PBEsol gives hexagonal-diamond germanium (space group P6$_{3}$/mmc, #194) a mean atomic volume of 22.8 Å³/atom. In the lab, Ge (Fd-3m) shows a volume of 22.63 Å³/atom (298 K, diffraction).
HSE06 gives LaAgCuZn3 (space group P-6m2) (remark: doubtful: it includes the strain energy of another functional's geometry) a formation enthalpy of -0.30 eV per atom.
r²SCAN+rVV10 predicts that trigonal selenium (space group P3$_{1}$21, #152) has a computed E$_{gap}$ of 1.05 eV. Experimentally, it has a band gap of 1.8 eV (hexagonal selenium, quoted experimental value).
PBEsol predicts that half-Heusler TiNiSn (space group F-43m) has a unit-cell edge length a of 5.870 Å, a mass density of 7.399 g/cm³ and an average nearest-neighbor distance of 2.542 Å. In the lab, TiNiSn (F-43m) shows a = 5.927 Å (MgAgAs type (half-Heusler)) and a density of 7.14 g/cm³ (AgAsMg type, powder, X-ray density).
PBEsol predicts that RbH2PO3S (space group Cm) has an elastic Debye temperature θ$_{D}$ of 306.4 K.
SCAN predicts that Sc$_{2}$SeTe (space group R-3m, #166) has a formation enthalpy of -1.51 eV per atom.
LDA gives IrGe (space group P2$_{1}$3, #198) a formation enthalpy of -0.20 eV per atom. Measurements on IrGe (Pnma) find a formation enthalpy of -66.21 kJ/mol (direct synthesis calorimetry).
TM gives PbZnAg$_{2}$Te$_{4}$ (space group I-42m, #121) (under an applied pressure of 1 GPa) an electronic DOS in a window of about ±0.2 eV centered on the Fermi energy of 0.323 states/eV per atom.